{"compound": "lead ferrotantalate", "space_group": "P4/mmm, no. 123", "method": "WC", "remark": "not the ground state", "density of states within about 0.2 eV of the Fermi energy [states/eV per atom]": 0.306, "spin polarisation in the vicinity of the Fermi level [%]": -49.76, "largest local spin magnetic moment μ_spin [μB]": 3.299, "experiment": "Pb2FeTaO6 (alloy, R3m): ordered moment = 3.08 μB (for Fe, 10 K, neutron powder diffraction)"}
{"compound": "BCo4U", "space_group": "P6/mmm, no. 191", "method": "PBEsol+SOC", "remark": "doubtful", "calculated electronic band gap [eV]": 0.0}
{"compound": "BaCoNi3O8", "space_group": "R-3m", "system": "on the lattice of CaCoNi3O8", "method": "PBEsol", "net magnetization [μB/atom]": 0.1}
{"compound": "FePb4", "space_group": "P4/mcc, no. 124", "system": "constrained to the FeSn4 lattice", "method": "PBEsol", "avg. NN distance rNN [angstrom]": 2.714, "mean distance between the lead site and the 2 closest atoms [angstrom]": 2.714}
{"compound": "Sc4RhAu2Ga", "space_group": "R-3m", "method": "MACE-MPA-0 (machine-learned potential)", "bulk modulus K [GPa]": 86}
{"compound": "Mo2WN", "space_group": "P63/mmc", "method": "SevenNet-0 (machine-learned potential)", "remark": "without LO-TO splitting", "highest optical phonon frequency at Γ [cm-1]": 452}
{"compound": "zinc-blende manganese mononitride", "space_group": "F-43m, no. 216", "method": "PBEsol", "density of states within about 0.2 eV of the Fermi energy [states/eV per atom]": 0.578, "mean Fermi velocity ⟨vF⟩ [10⁵ m/s]": 1.407, "GH [GPa]": 21.63, "E_Hill [GPa]": 63.35, "c11 [GPa]": 359.1, "c12 [GPa]": 266.5}
{"compound": "FeSn4", "space_group": "P4/mcc, no. 124", "method": "MACE-MPA-0 (machine-learned potential)", "enthalpy of formation [eV/atom]": 0.1}
{"compound": "Ca3MgMo4O16", "space_group": "C2", "system": "+4.5% shear strain between [001] and [010]", "method": "r2SCAN", "avg. NN distance rNN [angstrom]": 1.886, "shortest Mo nearest-neighbour distance [angstrom]": 1.753}
{"compound": "NbO10SbTa2", "space_group": "Pm, no. 6", "system": "(010) biaxial strain, ε = +4.5%", "method": "rev-vdW-DF2", "calculated minimum direct band gap [eV]": 1.975}
{"compound": "BiCsInK", "space_group": "R3m, no. 160", "method": "HSE06", "electron band mass [m0]": 0.42}
{"compound": "PbSSeSn", "space_group": "Pmmn, no. 59", "method": "B1WC", "mean atomic volume [Å^3/atom]": 26}
{"compound": "L12 PtNi3", "space_group": "Pm-3m", "system": "+3.6% shear strain between [110] and [001]", "method": "MVS", "density of states within about 0.2 eV of the Fermi energy [states/eV per atom]": 1.419, "mean Fermi velocity ⟨vF⟩ [10⁵ m/s]": 2.786, "spin polarisation in the vicinity of the Fermi level [%]": -80.00, "largest local spin magnetic moment μ_spin [μB]": 0.838}
{"compound": "AlGaIn8P6Sb4", "space_group": "C2, no. 5", "system": "+1.5% shear, axes [100] and [010]", "method": "HSE06", "calculated minimum direct band gap [eV]": 0.589, "strain-induced change in total energy [meV atom⁻¹]": 0.774, "τ_shear [GPa]": 0.591}
{"compound": "ZnB2GeN4", "space_group": "I-42m", "method": "PBEsol", "GH [GPa]": 178.6, "E_Hill [GPa]": 438.0, "c11 [GPa]": 411.4, "c12 [GPa]": 175.7, "c13 [GPa]": 182.3}
{"compound": "zirconium orthogermanate", "space_group": "P4/nbm, no. 125", "system": "(001) biaxial strain, ε = -1%", "method": "evGW0@r2SCAN", "calculated minimum direct band gap [eV]": 5.898}
{"compound": "NbSe5W", "space_group": "P2_1/m, no. 11", "method": "LDA", "remark": "doubtful: it includes the strain energy of another functional's geometry", "enthalpy of formation [eV/atom]": -0.6}
{"compound": "As4Ga6NP", "space_group": "Pm, no. 6", "method": "PBEsol", "enthalpy of formation [eV/atom]": -0.3}
{"compound": "Pb5Sn2Te7", "space_group": "Immm", "method": "PBEsol", "enthalpy of formation [eV/atom]": -0.3}
{"compound": "LaGa2", "space_group": "P6/mmm", "system": "+2% uniaxial strain along [1-100]", "method": "SG4", "mean atomic volume [Å^3/atom]": 23, "experiment": "unstrained LaGa2 (P6/mmm): volume = 23.79 Å³/atom (diffraction)"}
{"compound": "half-Heusler GeNiTi", "system": "+1.6% [111] uniaxial strain", "method": "HLE16", "calculated minimum direct band gap [eV]": 0.862}
{"compound": "gallium sesquioxide", "space_group": "Pbcn, no. 60", "method": "LDA", "calculated minimum direct band gap [eV]": 2.602, "experiment": "Ga2O3 (β, C2/m): smallest direct gap = 4.9 eV (ARPES)"}
{"compound": "Se5Sn2TeZr", "space_group": "P3m1, no. 156", "method": "rev-vdW-DF2", "mean atomic volume [Å^3/atom]": 27}
{"compound": "Se2TeZr", "space_group": "Pm, no. 6", "method": "r2SCAN", "density of states within about 0.2 eV of the Fermi energy [states/eV per atom]": 0.114}